Computed values

at 0 K, r2SCAN+rVV10 gives MoO3·2H2O [P2_1, No. 4] a maximum clamped Pockels coefficient r^S of 46.88 pm/V, a maximum clamped electro-optic figure of merit n³r of 425.1 pm/V and a max. n³r^S/ε (ε parallel to the field) of 22.65 pm/V. r2SCAN+rVV10 predicts that LiAlC2N4 [P2/m, No. 10] has a static dielectric constant ε_0 of 10.7. HSE06 predicts that GaLi2NaF6 [R3, No. 146] has a calculated E_g of 8.98 eV. HSE06 gives FeGeSe2 [Pc, No. 7] a calculated E_g of 0.77 eV. As measured, BN (phase not stated) has a band gap of 5.9 eV (298 K). HSE06 gives w-boron nitride [P6_3mc, No. 186] a calculated E_g of 6.52 eV. r2SCAN+U predicts that CoNi3O4 [Cmmm, No. 65] has a ρ_calc of 6.69 g/cm³ and an energy above the convex hull of competing phases of 4 meV atom⁻¹. r2SCAN predicts that CaMg2AsN [P4/mmm] has an electronic contribution to the dielectric constant of 10.51, a min. optical phonon freq. of -83 cm⁻¹ and a maximum zone-center phonon frequency with LO-TO splitting of 562 cm⁻¹. HSE06 gives PaCuCl6 [R-3, No. 148] a calculated minimum direct band gap of 2.46 eV. r2SCAN+rVV10 gives BaPoO3 [R-3c, No. 167] a volume of 16.8 Å³/atom. In the lab, MgKBO3 (P213) shows a volume of 13.30 Å³/atom (295 K, diffraction). r2SCAN+rVV10 predicts that MgKBO3 [C2/m, No. 12] has a volume of 14.4 Å³/atom. Measurements on NaBF4 (Cmcm) find a refractive index of 1.301 (at 589 nm, least principal value, optical mineralogy). PBEsol, of the electrons alone, at long wavelengths gives ferruccite (sodium tetrafluoroborate) a RI of 1.335 and a linear birefringence of 0.009. at 0 K, r2SCAN gives Ti2NaKO5 [Cm, No. 8] a maximum clamped Pockels coefficient r^S of 1.31 pm/V, a maximum n³r (clamped) of 9.0 pm/V and a clamped n³r/ε in the optimal direction (ε parallel to the applied field) of 1.08 pm/V. r2SCAN predicts that Zn4BaAs2 [Cmmm, No. 65] (spin-restricted) has a calculated E_g of 0.00 eV. Boltzmann equation in r2SCAN predicts that PdLaSb [F-43m, No. 216] (temperature: 300) has an average lattice thermal conductivity at 300 K (r2SCAN) of 1.68 W/(m K), a smallest eigenvalue of the κ_L tensor at 300 K (r2SCAN-BTE) of 1.68 W/(m K), a r2SCAN Boltzmann-transport lattice thermal conductivity anisotropy (highest/lowest direction) at 300 K of 1.00, a r2SCAN Boltzmann-equation mean phonon linewidth relative to frequency at 300 K of 2.9 % and a Wigner coherence term as a fraction of the total lattice thermal conductivity at 300 K (r2SCAN, Boltzmann transport) of 5 %. Experimentally, RbGeCl3 (P21/m) has an optical gap of 3.9 eV (powder, UV-visible absorption edge). HSE06 gives RbGeCl3 (rubidium germanium chloride) [P2_1/m, No. 11] a calculated E_g of 4.67 eV. r2SCAN+rVV10 gives KLiCdTe2 [P3m1] a ρ_calc of 4.38 g/cm³, an energy above the convex hull of competing phases of -19 meV atom⁻¹ and a cohesive energy of 2.77 eV/atom.